DFT results

crystal, symmetry, case, functional, remark, highest Γ-point phonon frequency [cm^-1], expt.
KRbLaYTe4, "P2/m, #10", +0.8% (001) biaxial strain, PET-OMat-S (machine-learned potential), without LO-TO splitting, 154, -
delafossite PdCoO2, R-3m, "+1.5% uniaxial strain along [1-100], other dimensions held", MACE-MPA-0 (machine-learned potential), without LO-TO splitting, 509, "unstrained PdCoO2 (delafossite, R-3m): highest zone-centre phonon 730 cm⁻¹ (single crystal)"
Ti2Rh, I4/mmm, -3% uniaxial strain along [001], r2SCAN, without LO-TO splitting, 357, -
CaLaPTe, R3m, on the lattice of CaLaAsTe, PBEsol, without LO-TO splitting, 223, -